Calculated properties

strontium beryllium oxide SrBe3O4 (space group P-62c) by r²SCAN => atomic volume 10 Å³/atom; vs measured: volume 10.21 Å³/atom (diffraction)
K2CuCo2S4H (space group Aem2) by r²SCAN => shear modulus of elasticity 18 GPa, tensile modulus 46 GPa
manganese tin vanadium oxide MnSnVO6 (space group P21/c) by r2SCAN+U+rVV10 => formation energy -2.1 eV atom⁻¹
Zn2SrAsP (space group P3m1) by r²SCAN => magnetic moment 0.0 μB per atom
cobalt scandium zirconium oxide CoSc2ZrO6 (space group Ibca) by r2SCAN+U => atomic volume 12 Å³/atom
gadolinium zinc oxide Gd2Zn2O5 (space group Pna21) by r²SCAN => theoretical density 7.01 g cm⁻³, energy relative to competing phases 90 meV atom⁻¹, cohesive energy of the solid 5.50 eV atom⁻¹
VO2F (space group C2/m) by r2SCANh => magnetic moment 0.0 μB per atom
SnInBSe5 (space group P3) by r2SCAN+rVV10 => theoretical density 5.57 g cm⁻³, energy relative to competing phases 40 meV atom⁻¹, cohesive energy of the solid 3.64 eV atom⁻¹, N(EF) 0.07 per eV per atom